Calculated properties

Compound; Symmetry; Functional; B0 [GPa]; Rigidity modulus [GPa]; Modulus of elasticity in tension [GPa]; lab value
SrIr2; P63/mmc; r2SCAN meta-GGA; 161; 62; 166; SrIr2 (cubic Laves phase C15 (MgCu2 type), Fd-3m): bulk modulus = 148.7 GPa
Rb2Au7As4; C2; r2SCAN meta-GGA; 29; 10; 27; -
lithium chromium oxide (Li2CrO4); Fd-3m; r2SCAN meta-GGA; 78; 44; 110; -
thallium gold sulfide (TlAuS2); P4/mbm; r2SCAN+rVV10; 37; 14; 38; -
lithium molybdenum fluoride (Li4Mo5F19); C2/m; r2SCAN+U; 49; 21; 55; -
Si2ON2; Cmc21; r2SCAN meta-GGA; 136; 102; 244; shear modulus = 92 GPa (ceramic, hot-pressed), Young's modulus = 220 GPa (ceramic, hot-pressed)
intermetallic MgRu4Sn3; Im-3m; r2SCAN meta-GGA; 189; 102; 259; -
MnB2O4; I-4; r2SCAN+U; 184; 94; 241; -
potassium palladium iodide (K2PdI4); P4/mmm; r2SCAN+rVV10; 12; 7; 17; -
wolframite InTaO4; P2/c; r2SCAN meta-GGA; 190; 76; 202; bulk modulus = 179 GPa (wolframite)
intermetallic BaTl2; P63/mmc; r2SCAN meta-GGA; 31; 20; 50; -
intermetallic YCu4In; F-43m; r2SCAN meta-GGA; 116; 57; 148; -
Au5S2Br; Cmme; r2SCAN+rVV10; 38; 6; 17; -
strontium beryllium nitride (Sr2BeN2); I4/mmm; r2SCAN meta-GGA; 77; 31; 81; -
EuFeC2; Amm2; r2SCAN meta-GGA; 106; 77; 187; -
Sr2VO4; I4/mmm; r2SCAN+U; 136; 78; 196; -
calcium cobalt vanadium oxide (Ca2CoVO5); Ima2; r2SCAN+U; 140; 57; 151; -
intermetallic BaRh2Zn; R-3m; r2SCAN meta-GGA; 100; 29; 79; -
magnesium zirconium nitride (Mg3Zr2N3); I4/mmm; r2SCAN meta-GGA; 119; 95; 225; -
intermetallic CsNi3Sn5; P6/mmm; r2SCAN meta-GGA; 35; 19; 47; -
calcium cobalt nickel silicide (Ca2CoNiSi6); Amm2; r2SCAN meta-GGA; 108; 59; 149; -
rubidium yttrium bismuth sulfide (Rb2YBiS4); R-3m; r2SCAN+rVV10; 47; 28; 69; -
TlGaO2; P212121; r2SCAN meta-GGA; 68; 26; 69; -
AgCs3TeSe; R3c; r2SCAN meta-GGA; 13; 4; 10; -